First-principles data

DFT (PBEsol) gives CuBeSe2 (I-42d) a V/N of 18.2 Å³/atom.
DFT (PBEsol) gives cubic Au2Zr4B (Fd-3m, no. 227) a V/N of 18.5 Å³/atom.
DFT (r2SCAN) predicts that rhombohedral TaZr5N5H2 (R3m, no. 160) has a V/N of 11.1 Å³/atom.
DFT (r2SCAN) gives monoclinic Pb13Ga2Y5 (Pm, no. 6) a V/N of 27.5 Å³/atom.
In the lab, YSb (Fm-3m) shows a volume of 29.28 Å³/atom (diffraction). DFT (r2SCAN) predicts that rock-salt YSb (Fm-3m) has a V/N of 29.9 Å³/atom.
r2SCAN+D4 gives trigonal GeSiTe3 (P-31m, no. 162) a V/N of 29.3 Å³/atom.
In experiments on WSe2 (P63/mmc), the volume is 20.15 Å³/atom (diffraction). r2SCAN+D4 predicts that 2H-tungsten diselenide has a V/N of 20.8 Å³/atom.
hybrid DFT (HSE06) predicts that orthorhombic CuLuPbSe2S (Pnma, no. 62) has a V/N of 23.0 Å³/atom.
DFT (r2SCAN) gives rhombohedral Sn3La4GeO14 (R-3m, no. 166) a V/N of 13.6 Å³/atom.
DFT (r2SCAN) predicts that ScTi2Ru3 (P4/mmm) has a V/N of 15.0 Å³/atom.
r2SCAN+rVV10 gives triclinic Th2Rb7Se8 (P-1, no. 2) a V/N of 38.0 Å³/atom.
DFT (r2SCAN) gives orthorhombic Hf2Ba2Si3O12 (P212121, no. 19) a V/N of 14.0 Å³/atom.
DFT (r2SCAN) predicts that Sc4Ir8Al3Si (Pm-3m) has a V/N of 14.8 Å³/atom.
r2SCAN+rVV10 predicts that monoclinic In4SnP4F24Cl2 (C2, no. 5) has a V/N of 16.9 Å³/atom.
rev-vdW-DF2 gives trigonal Pt7Te2Se6 (P-3m1, no. 164) a V/N of 20.8 Å³/atom.
DFT (r2SCAN) predicts that orthorhombic PtIrP4 (Pbca, no. 61) has a V/N of 15.4 Å³/atom.
r2SCAN+rVV10 predicts that InAl4N5 (I-4) has a V/N of 11.2 Å³/atom.
r2SCAN+rVV10 gives hexagonal Cu5NaS3 (P6322, no. 182) a V/N of 15.7 Å³/atom.
Measurements on CaCO3 (C2) find a volume of 12.37 Å³/atom (diffraction). DFT (r2SCAN) predicts that vaterite calcium carbonate (C2 model) has a V/N of 12.5 Å³/atom.
DFT (r2SCAN) gives Fe3Co2Ir3 (R-3m) a V/N of 13.0 Å³/atom.
r2SCANh gives orthorhombic Au2BaSiTe4 (I222, no. 23) a V/N of 33.8 Å³/atom.
r2SCAN+U gives BaCu2O4 (C2/m) a V/N of 15.7 Å³/atom.
DFT (r2SCAN) predicts that rhombohedral copper antimony ditelluride (R-3m, no. 166) has a V/N of 28.8 Å³/atom.
hybrid DFT (HSE06) gives tetragonal Sn2TiO4 (P42/mbc, no. 135) a V/N of 15.4 Å³/atom.
DFT (r2SCAN) predicts that tetragonal SnHgK2Te4 (I-4, no. 82) has a V/N of 40.3 Å³/atom.
DFT (r2SCAN) gives tetragonal Pd2Nb7Li3 (P4/mmm, no. 123) a V/N of 17.1 Å³/atom.
Experimentally, Sb2Te3 (R-3m) has a volume of 31.97 Å³/atom (302 K, diffraction). r2SCAN+rVV10 gives rhombohedral antimony telluride (R-3m, no. 166) a V/N of 32.8 Å³/atom.
r2SCAN+U gives monoclinic V7Ta5O24 (Pm, no. 6) a V/N of 10.9 Å³/atom.
DFT (r2SCAN) predicts that cubic Ga2KF6 (Fm-3m, no. 225) has a V/N of 14.2 Å³/atom.
DFT (PBEsol) gives trigonal W3Nb2Ti2Si4N13 (P3m1, no. 156) a V/N of 10.5 Å³/atom.
DFT (r2SCAN) predicts that tetragonal Ni2SmP2 (I4/mmm, no. 139) has a V/N of 14.4 Å³/atom.
r2SCAN+U gives trigonal Mn2CaO3 (P-3m1, no. 164) a V/N of 11.8 Å³/atom.